Computed values

GGA-PBEsol predicts that perovskite (SrTiO3)_8 containing 5 substitutional Ca at Sr positions (unstressed Pm structure, one quasi-random configuration, a ≤ b ≤ c in pseudocubic notation) (remark: not checked against measurements) has a unit-cell dimension a of 3.832 angstrom, a b-axis lattice constant of 3.847 angstrom, a c of 3.848 angstrom and a formula-unit volume of 56.72 Å^3.

r²SCAN+rVV10 gives anatase-type TiO2 (epitaxial (101) film at -0.5% misfit strain, C2/m symmetry, axes referred to the undistorted anatase cell) (remark: not checked against measurements) a unit-cell dimension a of 3.786 angstrom, a b-axis lattice constant of 3.756 angstrom, a c of 9.499 angstrom, a formula-unit volume of 33.77 Å^3 and a largest departure of a unit-cell angle from 90° of 0.5 °.

r²SCAN gives cubic rock salt Ga0.75Sc0.25N:O (O on 12.5% of anion sites) with compensating cation vacancies on 4.17% of cation sites (fully relaxed, single Ga34Sc12N42O6 SQS) (remark: not checked against measurements) an a-axis length of 4.301 angstrom.

DFT-LDA predicts that rs-ZnO with 4.17 cation% Cd (fully relaxed, single Zn46Cd2O48 SQS) (remark: not checked against measurements) has an a-axis length of 4.233 angstrom.

DFT-LDA gives layered hexagonal (held flat) AlN with In on 8.33% of the cation sites, with the dopants filling adjacent basal planes in turn (stress-free, Al44In4N48 cell) (remark: not checked against measurements) an a-axis length of 3.312 angstrom and a lattice parameter c of 4.199 angstrom.

DFT-LDA gives wurtzite AlN alloyed with Mg and Zr at 8.33% and 8.33% of the cation sites, respectively ((0001) growth plane, +2% biaxial strain, disorder represented by a single quasi-random Al40Mg4Zr4N48 supercell) (remark: not checked against measurements) an a-axis length of 3.221 angstrom and a lattice parameter c of 4.874 angstrom.

r²SCAN gives orthorhombic Pd1 Si1 Ti1 (Pnma) (c > a > b) a unit cell dimension a of 6.335 angstrom, a b lattice parameter of 3.767 angstrom and a c of 7.388 angstrom. Measurements on it find a = 6.324, b = 3.779, c = 7.394 Å (quoted from experiment, on the paper's own axes).

r²SCAN gives CrB-type YSi (Cmcm) a unit cell dimension a of 4.2848 angstrom, a b lattice parameter of 10.5619 angstrom and a c of 3.841 angstrom. Experiment gives it a = 4.26, b = 10.53, c = 3.83 Å (orthorhombic Cmcm, 300 K, powder XRD, on the paper's own axes).